Calculated properties

Calculations on tetragonal Pd$_{2}$SBr$_{2}$ [I4$_{1}$/amd] with GGA-PBEsol yield a V/N of 29 A^3/atom.
Calculations on rhombohedral Na$_{3}$YH$_{2}$O$_{2}$ [R$\bar{3}$m] with r²SCAN yield a V/N of 14 A^3/atom.
With r2SCAN+rVV10, we obtain for CoBrCl [Pmm2] a V/N of 25 A^3/atom.
With r2SCAN+rVV10, we obtain for monoclinic La$_{2}$CdSe$_{4}$ [P2/c] a V/N of 32 A^3/atom.
Calculations on CdI2 [P42/nmc] with r2SCAN+rVV10 yield a V/N of 41 A^3/atom. Experimentally, CdI2 (P3m1) has a volume of 35.47 Å³/atom (diffraction).
With r²SCAN, we obtain for hexagonal Lu$_{5}$Pt$_{3}$ [P6$_{3}$/mcm] a V/N of 22 A^3/atom.
With r²SCAN, we obtain for tetragonal LaMgIrSn$_{2}$ [P4/nmm] a V/N of 24 A^3/atom.
With r²SCAN, we obtain for orthorhombic ErAlB$_{4}$ [Pbam] a V/N of 10 A^3/atom.